Calculated properties

compound & space group & system & observed & method & remark & result \\
\hline
Nb & Im-3m & - & volume = 18.56 Å³/atom (diffraction) & BLYP & - & volume 18.9 Å^3/atom \\
L12 AgAu3 & - & - & - & DFT (PBE) & - & electronic density of states near the Fermi level (within about 0.4 eV) 0.281 states/eV per atom; ΔH_mix from the Fm-3m end members Au and Ag -40.69 meV per atom \\
LiPdIn2 & Fm-3m, No. 225 & - & - & DFT (PBEsol) & - & calculated band gap Eg 0.00 eV \\
KMgSb & P4/nmm, No. 129 & - & - & PET-OMAD-S (machine-learned potential) & - & shear modulus (VRH average) 14.50 GPa; E_VRH 35.96 GPa; elastic stiffness constant C11 50.96 GPa; elastic stiffness constant C12 9.32 GPa; elastic stiffness constant C13 13.26 GPa; elastic stiffness constant C33 35.38 GPa \\
SiTiN2 & P4/nmm, No. 129 & - & - & PET-MAD-S 1.6 (machine-learned potential) & - & formation enthalpy -1.05 eV per atom \\
CdI2-type palladium ditelluride & - & (0001) biaxial strain, ε∥ = +1.6%, ε⊥ = 0 & unstrained PdTe2 (CdI2 type, P-3m1): resistivity = 60 μΩ cm (ceramic, 300 K, electrical resistivity) & DFT (PBEsol) & - & intrinsic resistivity at 300 K 20.2 micro-ohm cm \\
CaZn2As2 & P-3m1, No. 164 & - & - & DFT (PBEsol) & - & harmonic mean of the directional hole effective masses 0.143 m_0 \\
fcc Ca & Fm-3m & at 3 GPa & - & r²SCAN+D3(BJ) & - & average electron speed at the Fermi level 3.836 10⁵ m/s \\
15R-silicon carbide & - & - & SiC (6H, P63mc): thermal conductivity = 4.9 W/(cm K), or 490 W/(m K) (in the basal plane, 298 K) & DFT (PBEsol) & - & min. optical phonon freq. at Γ (imag. as negative) 161.4 cm⁻¹; in-plane (⊥ c) lattice thermal conductivity at 300 K 417.4 W/m-K \\
Ni3Si & Pm-3m & -2.4% uniaxial strain along [110] & - & r2SCAN meta-GGA & doubtful & electronic density of states near the Fermi level (within about 0.2 eV) 0.453 states/eV per atom \\
defect chalcopyrite cadmium aluminum selenide & I-4, No. 82 & - & band gap = 2.95 eV (single crystal, 295 K, transmittance and reflectance) & HSE06@PBE & - & calculated minimum direct band gap 2.991 eV \\
delafossite YCuO2 & R-3m, No. 166 & - & - & DFT (PBEsol) & - & shear modulus (VRH average) 35.53 GPa; E_VRH 97.54 GPa; elastic stiffness constant C11 188.9 GPa; elastic stiffness constant C12 68.64 GPa; elastic stiffness constant C13 94.72 GPa \\
rock-salt titanium nitride & Fm-3m, No. 225 & - & C44 = 163 GPa (cubic), Poisson's ratio = 0.23 (298 K), longitudinal speed of sound = 9.4 km/s (Brillouin scattering), transverse speed of sound = 5.72 km/s (Brillouin scattering), Debye temperature = 636 K (B1, calorimetric, computed per mole of metal atoms, not per mole of all atoms, low-temperature specific heat) & DFT (PBEsol) & - & elastic stiffness constant C44 170.9 GPa; Poisson's ratio (Hill) 0.227; polycrystalline longitudinal sound velocity 10.15 km/s; transverse sound velocity vt of the polycrystalline aggregate 6.032 km/s; θD^el 945.5 K \\
K2PdC2 & P-3m1, No. 164 & +0.5% uniaxial deformation along [0001] & - & DFT (PBE) & doubtful & harmonic mean of the directional hole effective masses 0.741 m_0 \\
B2SbP & P-4m2, No. 115 & - & - & PBEsol+D3(BJ) & - & average electron effective mass 0.30 m_0 \\
InGaAl2N4 & I-4, No. 82 & - & - & DFT (PBEsol) & - & calculated minimum direct band gap 2.050 eV \\